Simulation summary

Fe3GaN (Cmcm), +1.5% biaxial strain in the (001) plane; PBEsol; net moment 0.9 μB per atom
GeH3Cl (Cmc21), at 2 GPa; HSE06+D3; theoretical band gap 6.0 eV
ScOF (Pmmn); QSGW; theoretical band gap 8.9 eV
KHCl2 (I4/mcm); TM (remark: doubtful); hole mass (harmonic mean over directions) 1.364 m_e
MgCo2BiO6 (R3), -1% biaxial strain in the (0001) plane; r²SCAN; volume 10 Å³ per atom
In2SnN (P63/mmc); revTPSS; density of states within about 0.2 eV of the Fermi level 0.445 states/eV per atom
Nb2In (Cmcm); MACE-MPA-0 (machine-learned potential); volume 19 Å³ per atom
Ru2CoAl4 (R-3m); LAK; energy of formation -0.5 eV per atom
PtAg (R-3m), +1% biaxial strain in the (0001) plane, other dimensions held; r²SCAN; mean distance to the nearest neighbour 2.825 Å; shortest distance from Ag to its first shell of neighbours 2.825 Å; longest distance from Ag to its first shell of neighbours 2.921 Å
Tl2MnF6 (P-3m1); PBEsol (remark: without LO-TO splitting); top optical phonon 580 cm⁻¹
β-PbO (Pbcm), at 1 GPa; HSE06+BSE; refractive index at 589 nm with excitons 2.916 [observed: PbO (Pbcm) at ambient pressure: refractive index 2.61 (mineral optics)]
BaCr2O5 (Pmmn), +3% uniaxial strain along [001]; PBEsol; volume 14 Å³ per atom
BaLaTi2N5 (P4/mmm); r²SCAN; volume 14 Å³ per atom
MoFe3B4 (Pm); r²SCAN; net moment 0.9 μB per atom
Ga4NAs3 (Cm), at 5 GPa; PBEsol; volume 18 Å³ per atom
ordered W0.5Mo0.5S1.25Te0.75 (P3m1), -1.6% uniaxial strain along [11-20]; rev-vdW-DF2; energy relative to the unstrained cell 3.210 meV/atom; uniaxial stress, positive in tension -3.115 GPa
YCoIr4 (Cmmm), at 5 GPa; r²SCAN; volume 16 Å³ per atom
MgTiN2 (P3m1); TASK; theoretical band gap 2.2 eV
CaZn7O12 (Im-3), +1% biaxial strain in the (001) plane; SevenNet-0 (machine-learned potential); volume 11 Å³ per atom
Sc4Co3 (R-3m); HSE06; energy of formation -0.1 eV per atom
Ag2TiSe3 (Cmc21); MACE-MPA-0 (machine-learned potential); bulk modulus 34 GPa
RuCo2NiGe2 (P3m1), on the lattice of RuCo2NiSi2; HSE03; density of states within about 0.2 eV of the Fermi level 0.274 states/eV per atom; spin polarisation near the Fermi level 31.12 %; largest spin moment on one atom 1.460 μB
Mg2AgGaTe3Se (Cm), Cm order with 50% unlike pairs; MS1 (remark: doubtful: it includes the strain energy of another functional's geometry); energy relative to the Cm order with 67% unlike pairs 15.88 meV/atom
In3AlP3As (Pm); HSE03; theoretical smallest direct gap 1.386 eV
Ni3AuCu2Sn2 (Amm2); PBEsol; energy of formation -0.1 eV per atom
CH7N3O3 (P21/c); rVV10; theoretical band gap 3.3 eV
ordered Rb1.5K0.5ZnPb (Pm), -2.25% biaxial strain in the (001) plane, other dimensions held; HSE06; theoretical smallest direct gap 0.851 eV
TaRu3 (Pm-3m); PET-OMat-S (machine-learned potential); shear modulus (Hill average) 113.9 GPa; Young's modulus (Hill average) 297.8 GPa; elastic constant C11 354.2 GPa; elastic constant C12 209.0 GPa; elastic constant C44 154.1 GPa; Poisson's ratio (Hill average) 0.307
Ca5MgTe5S (Cm), -1.5% biaxial strain in the (100) plane; HSE06; lattice constant a 7.706 Å; lattice constant b 12.94 Å; lattice constant c 7.519 Å; density 4.211 g/cm³; mean distance to the nearest neighbour 2.933 Å; shortest distance from Ca to its first shell of neighbours 2.923 Å
SnTeSe4 (C2/m); mTASK; hole mass (harmonic mean over directions) 0.482 m_e
V2Ta3Si4 (P21/c); LDA (remark: doubtful: it includes the strain energy of another functional's geometry); energy of formation -0.6 eV per atom
RhBiSe (P213), +3% biaxial strain in the (111) plane; HSE06; theoretical band gap 0.4 eV